Calculated properties

We ran GFN1-xTB (tight binding) on SnSi4C5 (No. 156) and found that its me* is 0.75 m₀.
We ran revTPSS on Mg3Mn4O7 (No. 71) (biaxially strained by -3.6% in the (100) plane, cell otherwise fixed) and found that its density of electronic states g(E) within roughly 0.4 eV on either side of the Fermi level is 0.237 states/eV per atom, its spin polarization around the Fermi energy is 16.46 %, its maximum local spin moment is 4.230 μ_B and its average in-plane normal stress (+ tensile, − compressive) is -13.72 GPa.
When a 2D sheet of MoSeTe is calculated with DFT (r2SCAN), the lattice parameter a is 3.439 Å, the mean nearest-neighbor separation is 2.605 Å and the thickness d from the bottommost to the topmost atom is 3.450 Å.
We ran DFT-PBEsol on Ta3CB2 (No. 38) and found that its mean atomic volume is 11.8 Å³ per atom.
When TlGaTe2 (No. 140) is calculated with HSE06@PBE, the calculated Eg is 0.92 eV. Experiment gives TlGaTe2 (I4/mcm) a band gap of 0.84 eV (thermal gap from electrical transport).
When HfNb2Mo3N6 (No. 187) (P-6m2 site ordering, fraction of unlike pairs = 17%) is calculated with LDA (VWN) (remark: doubtful: it includes the strain energy of another functional's geometry), the E − E(P3m1 ordering) is 0.061 meV per atom.
We ran DFT (r2SCAN) on SrHfSe3 (No. 99) (remark: doubtful) and found that its harmonic mean of the directional hole effective masses is 0.633 m₀.
We ran HSE06@PBE on pyrite-type CdSe2 (Pa-3) and found that its calculated direct gap Eg,dir is 1.603 eV.
When Sr2ZrPbO6 (No. 123) (at the lattice parameters of Ba2ZrPbO6) is calculated with DFT-PBE (remark: without LO-TO splitting), the highest-frequency Γ mode without LO–TO splitting is 700 cm-1.
When rock-salt SrTe is calculated with PET-OMat-S (machine-learned potential), the aggregate compressional wave velocity VP is 3.588 km/s, the polycrystalline transverse sound velocity is 2.072 km/s and the θD from the mean sound velocity is 203.6 K.
When Pt3Ni3Sn2 (No. 115) is calculated with vdW-DF-C09 (remark: doubtful), the density of electronic states g(E) within roughly 0.2 eV on either side of the Fermi level is 0.402 states/eV per atom.
We ran DFT (LDA) on K2BrI (No. 123) and found that its mean atomic volume is 31.2 Å³ per atom.
When Ga4P2AsSb (Pmm2) is calculated with SevenNet-l3i5 (machine-learned potential) (remark: without LO-TO splitting), the highest-frequency Γ mode without LO–TO splitting is 315 cm-1.
We ran mBJ on Zn4SiS6 (No. 9) and found that its harmonic mean of the directional hole effective masses is 0.823 m₀.
We ran DFT-PBE on rock-salt AlP (No. 225) and found that its mean atomic volume is 16.3 Å³ per atom.
When GeSiO4 (No. 65) is calculated with DFT (LDA), the formation energy from the elements is -2.51 eV per atom.
We ran PET-OMat-S+D3(BJ) (machine-learned potential) on Al2PAs (No. 156) and found that its bulk modulus B is 80 GPa.
We ran CHGNet 0.3.0 (machine-learned potential) on CdMgSSe (No. 156) (ε_[1-100] = +0.5%, uniaxial) and found that its energy difference ΔE with respect to the unstrained lattice is 0.027 meV per atom and its tension-positive uniaxial stress is 0.066 GPa.
We ran DFT-PBE on rutile MoO2 and found that its net magnetic moment μ is 0.67 Bohr magnetons per atom.
We ran MACE-MPA-0 (machine-learned potential) on ZrSnSi2O8 (No. 6) and found that its lowest zone-center optical phonon frequency (negative if imaginary) is 119.5 cm-1.
We ran rev-vdW-DF2 on a 2D sheet of WAsBr (isotropic in-plane strain of +1%) (remark: doubtful) and found that its conduction band minimum below the vacuum level is 5.00 eV.
When VNbCN (No. 160) (under biaxial strain of -1.6% in the (0001) plane) is calculated with DFT (r2SCAN), the out-of-plane strain normal to (0001) is 1.127 %.
When TiSiO4 (No. 187) (ε_[1-100] = +3%, uniaxial) is calculated with DFT (r2SCAN) (remark: doubtful), the me* is 7.72 m₀.
We ran hybrid DFT (HSE06) on MoSn3Se8 (No. 164) and found that its calculated Eg is 0.00 eV.
We ran TPSS on cubic perovskite TlGeI3 and found that its formation energy from the elements is -0.48 eV per atom.
We ran PET-OMat-S (machine-learned potential) on RbFeF4 (No. 123) (biaxially strained by +3% in the (001) plane, cell otherwise fixed) and found that its energy difference ΔE with respect to the unstrained lattice is 12.64 meV per atom and its average in-plane normal stress (+ tensile, − compressive) is 3.654 GPa.
When NiZn3 (No. 221) (at the lattice parameters of NiPt3) is calculated with DFT (r2SCAN), the density of electronic states g(E) within roughly 0.2 eV on either side of the Fermi level is 0.378 states/eV per atom, the mean carrier speed at the Fermi energy is 9.040 10⁵ m/s and the maximum local spin moment is 0.000 μ_B.
When cubic perovskite KCdF3 (under 12 GPa pressure) is calculated with DFT (r2SCAN) (remark: doubtful), the harmonic mean of the directional hole effective masses is 0.897 m₀.
When HfGe3O8 (No. 111) is calculated with DFT (r2SCAN), the formation energy from the elements is -2.11 eV per atom.
We ran DFT-PBEsol on a 2D sheet of NdLaCl4 and found that its net magnetic moment μ is 0.69 Bohr magnetons per atom.
We ran PBE+U on EuMn2CSi (No. 63) and found that its maximum local spin moment is 6.600 μ_B.
We ran DFT-PBEsol on L12 Pt3In (No. 221) and found that its formation energy from the elements is -0.37 eV per atom.